DFT results

Hf2TiSnO8 in P2, monoclinic by GGA-PBEsol -> formation energy -3.03 eV per atom
marcasite-type RuAs2, +0.75% axial strain in the [010] direction by HSE06+D3(BJ)-ATM -> computed band gap 1.11 eV [experiment: unstrained RuAs2 (Pnnm): band gap = 0.69 eV (powder, temperature-dependent resistivity)]
ordered Al0.5Ga1.5O3 in R3, rhombohedral, +1.5% isotropic strain within the (0001) plane by DFT-LDA -> volume 9.4 Å³ per atom
TaNb3Te8 in P2/m by PBE+D3(BJ) -> density of states within about 0.4 eV of the Fermi level 0.647 states/eV per atom
GaAlO3 in R3c, rhombohedral, +1.5% isotropic strain within the (10-10) plane by GGA-PBEsol -> volume 9.3 Å³ per atom
NbTi3O8 in P63mc, hexagonal by GGA-PBEsol -> volume 11.6 Å³ per atom
ordered In0.75Ga0.25Te0.5Se0.5 in P3m1, trigonal by PET-OMAD-S+D3(BJ) (machine-learned potential) -> volume 28.9 Å³ per atom
Fe4Co3Ni in Cmmm, orthorhombic, +1.5% axial strain in the [010] direction by GGA-PBE -> density of states within about 0.2 eV of the Fermi level 1.037 states/eV per atom, spin polarisation near the Fermi level -70.69 %, largest spin moment on one atom 2.764 μB, energy relative to the unstrained cell 0.583 meV/atom, uniaxial stress, positive in tension 1.074 GPa
W in Im-3m by GGA-PBEsol -> elastic constant C44 146.7 GPa, Poisson's ratio (Hill average) 0.299, longitudinal speed of sound in a polycrystal 5.266 km/s, transverse speed of sound in a polycrystal 2.820 km/s, elastic Debye temperature 375.9 K [experiment: C44 = 151.4 GPa (cubic, single crystal, 293 K), Poisson's ratio = 0.28 (wire), longitudinal speed of sound = 5.22 km/s (ultrasonic), transverse speed of sound = 2.89 km/s (ultrasonic), Debye temperature = 310 K (approximate value)]
NiI2, ultrathin sheet by r²SCAN -> net magnetic moment 0.67 μB per atom
BaSnS3 in P63/mmc by HSE06@PBE -> computed smallest direct gap 1.386 eV
BaPb3 in Pm-3m by AM05 -> volume 32.7 Å³ per atom
Bi2RuFeO6 in Cm by HSE -> computed band gap 0.00 eV
ordered Sn1.5Ge1.5N4 in Pm, monoclinic, +3% isotropic strain within the (001) plane by GGA-PBEsol -> volume 14.7 Å³ per atom
Sr2HfMnO6 in P4/mmm by GGA-PBE (remark: not the ground state) -> net magnetic moment 0.30 μB per atom
NiSi2 in Fm-3m, cubic by GGA-PBE -> volume 13.4 Å³ per atom [experiment: volume = 13.17 Å³/atom (diffraction)]
Zr2TiSnTe8 in P2/m, +3% uniaxial strain along [100], other dimensions held by PBE+D3(BJ) -> mean distance to the nearest neighbour 2.826 Å, shortest distance from Te to its first shell of neighbours 2.750 Å, longest distance from Te to its first shell of neighbours 3.054 Å
GdMnO3 in R-3c, rhombohedral by GGA-PBE (remark: not the ground state) -> net magnetic moment 2.19 μB per atom
10H-SiC in P3m1, trigonal, +2.4% axial strain in the [1-100] direction by Tersoff (force field) -> volume 10.5 Å³ per atom [experiment: unstrained SiC (P3m1): volume = 10.34 Å³/atom (diffraction)]
CrTaS4 in P-6m2, hexagonal by optB88-vdW -> volume 18.2 Å³ per atom
FeCo3O8 in R-3, rhombohedral by GGA-PBE -> density 6.114 g/cm³, mean distance to the nearest neighbour 1.886 Å, lattice constant a 6.522 Å, lattice constant c 7.978 Å, mean distance from the O site to its 4 nearest neighbours 1.994 Å
ordered MoS0.25Se0.25Te1.5 in Pm, monoclinic, -0.75% axial strain in the [010] direction by rev-vdW-DF2 -> hole mass (harmonic mean over directions) 2.439 m_e, energy relative to the unstrained cell 0.595 meV/atom, uniaxial stress, positive in tension -1.007 GPa
α-Ti by r²SCAN -> density of states within about 0.2 eV of the Fermi level 0.865 states/eV per atom, mean Fermi velocity 3.258 10⁵ m/s
InGaS3 in R3c, rhombohedral, under +1.5% shear between [11-20] and [1-100] by HSE06@PBE (remark: doubtful: the step to a band edge, which was taken from another method's bands, may not hold here) -> computed band gap 0.94 eV [experiment: unstrained InGaS3 (P61): band gap = 2.73 eV (imaging spectroscopic ellipsometry)]
ordered MoS0.25Se1.75 in Cm, monoclinic, -0.8% axial strain in the [010] direction by DFT-LDA -> computed smallest direct gap 1.095 eV
GaAl5P6 in P3m1, trigonal by GGA-PBEsol -> lattice constant a 3.866 Å, lattice constant c 18.93 Å, density 2.647 g/cm³, mean distance to the nearest neighbour 2.366 Å
ordered In0.8Ga0.2As in Imm2, orthorhombic by PET-OMAD-S (machine-learned potential) -> shear modulus (Hill average) 26.21 GPa, Young's modulus (Hill average) 67.73 GPa, Poisson's ratio (Hill average) 0.292, Vickers hardness (empirical estimate) 3.958 GPa, longitudinal speed of sound in a polycrystal 4.015 km/s, transverse speed of sound in a polycrystal 2.176 km/s
WC-type NbN in P-6m2, hexagonal by rev-vdW-DF2 -> density of states within about 0.2 eV of the Fermi level 0.119 states/eV per atom
NbMoC in P4/nmm, tetragonal by LAK -> density of states within about 0.2 eV of the Fermi level 0.494 states/eV per atom
NaSmCo6Sn4 in Imm2, orthorhombic by GGA-PBE -> volume 17.8 Å³ per atom
MnPd2As in Fm-3m by GGA-PBE -> net magnetic moment 1.07 μB per atom
AlN, +0.8% isotropic strain within the (10-10) plane by GW (G0W0 from PBE) -> computed smallest direct gap 6.023 eV [experiment: unstrained AlN (2H, P63mc): band gap = 6.2 eV (direct)]